First-principles data

Calculations on Pb2SSe [P4/mmm] (+2.4% biaxial strain in the (001) plane, other dimensions held) with SCAN yield an energy relative to the unstrained cell of 12.92 meV/atom and a mean in-plane stress, positive in tension of 3.051 GPa.
With MACE-MPA-0 (machine-learned potential), we obtain for ScBa₂BiO₆ [Fm3̄m] (P4/mmm atomic arrangement with 100% mixed pairs) a transverse speed of sound in a polycrystal of 3.300 km/s and an elastic Debye temperature of 438.9 K.
With DFT (PBE), we obtain for EuCd₂Sb₂ [P3̄m1] (at a pressure of 6 GPa) a largest spin moment on one atom of 6.803 μB.
With DFT (PBE), we obtain for LaYAl₂O₆ [R32] (biaxially strained by -0.8% in the (0001) plane) (remark: doubtful) a hole mass (harmonic mean over directions) of 1.671 m_e.
Calculations on Cs₂InBiF₆ [Fm3̄m] with DFT (PBEsol) (remark: doubtful; without LO-TO splitting) yield a highest zone-center phonon frequency of 408 cm-1.
Calculations on Sc₂GaN₃ [P3̄m1] (biaxially strained by -1.2% in the (0001) plane) with LAK yield a computed band gap of 1.4 eV.
Calculations on Ti₄NbN₅ [I4/m] (biaxially strained by -1.5% in the (001) plane) with r2SCAN meta-GGA yield a lattice constant a of 6.659 Å, a lattice constant c of 4.310 Å, a density of 6.157 g/cm³, a mean distance to the nearest neighbour of 2.084 Å, a shortest distance from Ti to its first shell of neighbours of 2.068 Å and a longest distance from Ti to its first shell of neighbours of 2.155 Å.
With DFT (PBE), we obtain for DyMn₆In₆ [Immm] a volume of 19 Å³/atom.
With DFT (PBE), we obtain for ordered VGe₀.₅Sn₀.₅ [R3m] an elastic constant C44 of 3.15 GPa.
Calculations on Pb2TiHfO6 [Amm2] (at 3 GPa) with DFT (PBEsol) yield a volume of 13 Å³/atom.
With PBE+D3(BJ), we obtain for WNbS₃Te [P6̄m2] a lattice constant a of 3.245 Å, a lattice constant c of 25.35 Å, a density of 7.189 g/cm³ and a mean distance to the nearest neighbour of 2.526 Å.
With PBE+D3(BJ), we obtain for GaB₃N₃P [P3m1] a density of states within about 0.2 eV of the Fermi level of 0.173 states/eV per atom.
With PBE+D3(BJ), we obtain for 1T-SnS₂ (at a pressure of 3 GPa) a lattice constant a of 3.632 Å, a lattice constant c of 5.480 Å, a density of 4.850 g/cm³, a mean distance to the nearest neighbour of 2.564 Å, a shortest distance from Sn to its first shell of neighbours of 2.564 Å and a longest distance from Sn to its first shell of neighbours of 2.564 Å. Experimentally, SnS2 (CdI2 type, P-3m1) at ambient pressure has a = 3.65, c = 5.89 Å. Experimentally, SnS2 (hexagonal, P-3m1) at ambient pressure has a density of 4.5 g/cm³.
With DFT (PBEsol), we obtain for Ti3NiSi4 [Pm] (+2.25% biaxial strain in the (001) plane, other dimensions held) a density of states within about 0.2 eV of the Fermi level of 0.509 states/eV per atom, an energy relative to the unstrained cell of 14.88 meV/atom and a mean in-plane stress, positive in tension of 7.205 GPa.
Calculations on tetrataenite (NiFe) (biaxially strained by -1% in the (001) plane) with r2SCAN meta-GGA yield a volume of 11 Å³/atom. When unstrained NiFe (P4/mmm) is measured, the volume is 11.49 Å³/atom (diffraction).
With DFT (PBE), we obtain for PbGe₅ [C2/m] (uniaxial strain ε = +1.5% along [100]) (remark: doubtful) an energy relative to the unstrained cell of 1.398 meV/atom.
Calculations on chalcopyrite CuInTe₂ (biaxially strained by +1.5% in the (110) plane) with DFT (PBE) yield a volume of 32 Å³/atom. In the lab, unstrained CuInTe2 (I-42d) shows a volume of 29.33 Å³/atom (diffraction).
Calculations on cubic diamond (C) (biaxially strained by +1% in the (001) plane) with PET-MAD-S 1.6 (machine-learned potential) yield a volume of 6 Å³/atom. In the lab, unstrained C (Fd-3m) shows a volume of 5.67 Å³/atom (323 K, diffraction).
With HSE06@PBE, we obtain for GeBr4 [P21/c] (+3% biaxial strain in the (001) plane) a computed smallest direct gap of 4.236 eV.
Calculations on Mg2HgSeTe2 [I-4m2] with DFT (PBEsol) yield a computed band gap of 0.7 eV.
With DFT (PBEsol), we obtain for InAl₃As₂N₂ [C2] a volume of 17 Å³/atom.
Calculations on Li₃Ti₈O₁₆ [P4̄m2] (uniaxial strain ε = +3% along [001]) with GFN1-xTB (tight binding) yield a density of states within about 0.4 eV of the Fermi level of 0.442 states/eV per atom, an energy relative to the unstrained cell of 2.294 meV/atom and a uniaxial stress, positive in tension of 2.933 GPa.
With r2SCAN meta-GGA, we obtain for Lu2Si2O7 [C2/m] a hole mass (harmonic mean over directions) of 2.701 m_e.
With DFT (PBEsol), we obtain for Pt₃Fe [R3̄m] a density of 18.66 g/cm³, a mean distance to the nearest neighbour of 2.632 Å, a lattice constant a of 2.722 Å, a lattice constant c of 26.68 Å and a mean distance from the Pt site to its 12 nearest neighbours of 2.743 Å. When Pt3Fe (isoferroplatinum, Pm-3m) is measured, the density is 18.41 g/cm³ (calculated from X-ray cell).